DFT results

formula, space group, case, functional, remark, result, experimental value
lithium alanate (LiAlH4), I-4, -, "r²SCAN, of the electrons alone, at long wavelengths", -, n 1.494; linear birefringence 0.015, -
NiSi2P3, Imm2, -, r2SCAN, -, room-temperature resistivity 34 μΩ-cm, -
phosgenite-type lead carbonate bromide, -, -, HSE06, -, computed band gap 3.7 eV, -
gallium(II) oxide (GaO), Pnnm, -, HSE06, -, computed smallest valence-to-conduction band separation at the same k-point 2.92 eV, -
CuScSnS3, Cmc21, -, HSE06, -, computed band gap 2.0 eV, -
Tl2TeBr6, P4/mnc, -, r²SCAN+rVV10, without LO-TO splitting, top zone-centre optical mode 189 1/cm, -
BaC6, P6/mmm, -, PBEsol, -, ρ_calc 4.10 g cm⁻³; DOS at the Fermi level 0.24 per eV per atom, -
RuAsTe, P21/c, temperature: 300, r2SCAN, -, 4ph scattering rate Γ_4ph normalised by the total rate for heat-carrying modes at room temperature (BTE with r2SCAN force constants) 3 %; cutoff MFP giving half of the total lattice thermal conductivity at room temperature by the BTE with the r2SCAN meta-GGA 82.3 nm, -
cadmium selenate (CdSeO4), Pmn21, -, r2SCAN, -, r2SCAN electronic dielectric constant 3.35, -
NaTaWB6, R3m, -, r2SCAN, -, electrical resistivity of a square nanowire 8 nm wide at room temperature (r2SCAN) 47.9 μΩ-cm, -
beta-trisilicon tetranitride, -, -, "r²SCAN+rVV10 with independent particles and HSE06's gap, at long wavelengths", -, long-wavelength birefringence in the independent-particle approximation 0.013; n(0) (IPA) 1.96, "refractive index = 2.05 (β, at 589 nm, least principal value)"
MgGaF3, Pm-3m, -, rev-vdW-DF2, -, ρ_calc 3.86 g cm⁻³; energy above the convex hull of competing phases 81 meV per atom, -
Ti2NbRe, Fm-3m, -, "r²SCAN, from the optical spectrum", -, Drude plasma frequency 5.34 eV, -
RbInW2O8, P-3m1, -, HSE06, -, magnetic moment per atom 0.0 μB per atom, -
Rb2SrTa2O7, I4/mmm, -, r2SCAN, -, ρ_calc 6.74 g cm⁻³; energy above the convex hull of competing phases -51 meV per atom; cohesive energy 6.24 eV atom⁻¹, -
BaLa3Bi4, Pm-3m, -, "isotropic Eliashberg theory in PBEsol, with spin-orbit coupling", -, isotropic Eliashberg Tc with SOC 0.0 K, -
PtZnSn, F-43m, -, LDA, -, V/N 19 Å³/atom, -
AgFeSe2, Pmc21, -, "r²SCAN+rVV10, averaged at 300 K", -, avg. mh* 0.88 m_e, -
Tl3Sb, R-3c, -, r2SCAN, -, ω_log (r2SCAN) 4.0 meV; London magnetic penetration depth of the defect-free crystal from r2SCAN 72 nm; clean-limit coherence length (r2SCAN) 97 nm; superconducting gap variation over the Fermi surface (r2SCAN) 32 %; λ⟨ω²⟩ (r2SCAN) 34 meV², -
LaRhH3, P21/m, -, r2SCAN, -, computed band gap 0.3 eV, -
K2PdC6Sb2, P-3m1, -, r²SCAN+rVV10, -, ρ_calc 4.13 g cm⁻³; energy above the convex hull of competing phases 53 meV per atom; cohesive energy 5.49 eV atom⁻¹; DOS at the Fermi level 0.32 per eV per atom, -
Rb3TbCl6, R3, -, HSE06, 4f levels left out, computed smallest valence-to-conduction band separation at the same k-point 6.59 eV, -
CsNaLi3Cl5, Amm2, -, r2SCAN, -, ρ_calc 2.44 g cm⁻³; energy above the convex hull of competing phases 36 meV per atom; cohesive energy 3.38 eV atom⁻¹, -
stannite-type CZGeS, -, -, HSE06, -, computed smallest valence-to-conduction band separation at the same k-point 1.63 eV, "band gap = 2.25 eV (stannite, 300 K, direct)"
1T-PtSe2, P-3m1, -, PBEsol with the coupling to phonons, -, electronic heat capacity coefficient γel 2.93 mJ/(mol K²), -
calcium chlorite (Ca(ClO2)2), C2, -, r2SCAN, -, ρ_calc 2.24 g cm⁻³; cohesive energy 3.09 eV atom⁻¹, Ca(ClO2)2 (phase not stated): density = 2.71 g/cm³ (298 K)
SrP, P-62m, -, r2SCAN, -, V/N 28 Å³/atom, volume = 28.14 Å³/atom (diffraction)
HgZrO3, C2/m, -, "r²SCAN, of the electrons alone", -, linear birefringence 0.372; n 2.084, -
Li3Pd2Bi2, R3m, -, r2SCAN, -, ρ_calc 8.17 g cm⁻³; energy above the convex hull of competing phases 5 meV per atom; cohesive energy 3.00 eV atom⁻¹; DOS at the Fermi level 0.38 per eV per atom, -
Zr2Ag2Al, I4/mmm, -, "r²SCAN, for the best-conducting or the mean polarisation", above a zero of ε1 at 1.00 eV that is too damped to count, lowest plasmon resonance energy (max-conductivity or avg. polarization) 12.87 eV, -
β-tellurium(I) iodide, C2/m, -, r²SCAN+rVV10, -, hole effective mass in the heaviest direction 4.73 m_e; vertical energy spacing from the valence band edge to the next band below 0.52 eV; smallest vertical gap to the next band up among states near the conduction band edge 0.08 eV; minimum splitting between the top two valence bands near the VBM 0.23 eV; averaged effective mass of the heavier carrier type (electron or hole) 0.71 m_e, -
MgMn3S4, Pm-3m, -, r2SCAN, -, hole effective mass in the heaviest direction 0.55 m_e; vertical energy spacing from the valence band edge to the next band below 0.00 eV; smallest vertical gap to the next band up among states near the conduction band edge 0.00 eV; minimum splitting between the top two valence bands near the VBM 0.00 eV, -